| Crystal | Symmetry | measured | Functional | Remark | Highest phonon wavenumber at q = 0 (without LO–TO splitting) [cm⁻¹] |
|---|---|---|---|---|---|
| melilite-type distrontium zinc disilicate | - | highest zone-centre phonon = 1007 cm⁻¹ (powder, FT-IR absorption in KBr discs) | r2SCAN0 | without LO-TO splitting | 1041 |
| Ruddlesden-Popper Ba2PbO4 | I4/mmm | - | r2SCAN0 | without LO-TO splitting | 586 |